Calculated properties

zinc-blende InP in F-43m, #216 by B3LYP → theoretical smallest direct gap 1.751 eV; vs experiment: band gap = 1.41 eV (zincblende, 0 K)
LaSe in Fm-3m, on the lattice of LaS by PBE → bulk modulus 112 GPa; vs experiment: unstrained LaSe (Fm-3m): bulk modulus = 74 GPa (powder, synchrotron X-ray diffraction in a diamond anvil cell)
GaInN₂ in R3m, #160, +3% uniaxial deformation along [0001], cell otherwise fixed by MACE-MPA-0 (machine-learned potential) → energy relative to the unstrained cell 10.31 meV/atom, uniaxial stress, positive in tension 7.912 GPa
cubic CTi, +2.4% (001) biaxial strain by MEAM (force field) → energy relative to the unstrained cell 21.12 meV/atom, mean in-plane stress, positive in tension 12.42 GPa
NaAu2Sb in Fm-3m by PBEsol → lowest optical phonon at the zone centre (negative if imaginary) 44.56 cm⁻¹
InN₂Sc in P-4m2, #115, +1% (001) biaxial strain by PET-OMAD-S (machine-learned potential) → volume 14.9 Å³/atom
Ti2VCN2 in I4/mmm by r2SCAN (remark: without LO-TO splitting) → highest zone-center phonon frequency 697 cm-1
B2 GaRu by r2SCAN → phonon-limited resistivity at 300 K 10.7 μΩ cm
cubic SZn, 1.5 GPa by PET-OMAD-S (machine-learned potential) → volume 18.9 Å³/atom; vs experiment: SZn (F-43m) at ambient pressure: volume = 19.84 Å³/atom (diffraction)
Y2ScInN4 in P4mm by GW (G0W0@PBE) → theoretical smallest direct gap 0.956 eV
Ga₂Li in Fm-3m, #225 by r2SCAN → volume 17.1 Å³/atom
AsLi₃ in Fm-3m, #225, in the Li₃Sb lattice by PBE0 → theoretical band gap 2.23 eV
InAl3As4 in R3m by LDA (remark: doubtful) → mean electron effective mass 0.08 m_e
AuCd in P6₃/mmc, #194, in the AuSn lattice by SevenNet-l3i5 (machine-learned potential) → lowest optical phonon at the zone centre (negative if imaginary) 61.57 cm⁻¹
BaH₂ in Fm-3m, #225 by LDA → shear modulus (Hill average) 17.73 GPa, Young's modulus (Hill average) 45.15 GPa, elastic constant C11 52.98 GPa, elastic constant C12 23.30 GPa, elastic constant C44 19.97 GPa
C₂SiZr in P3m1, #156, -3% (0001) biaxial strain by PBE → energy relative to the unstrained cell 18.82 meV/atom, mean in-plane stress, positive in tension -7.773 GPa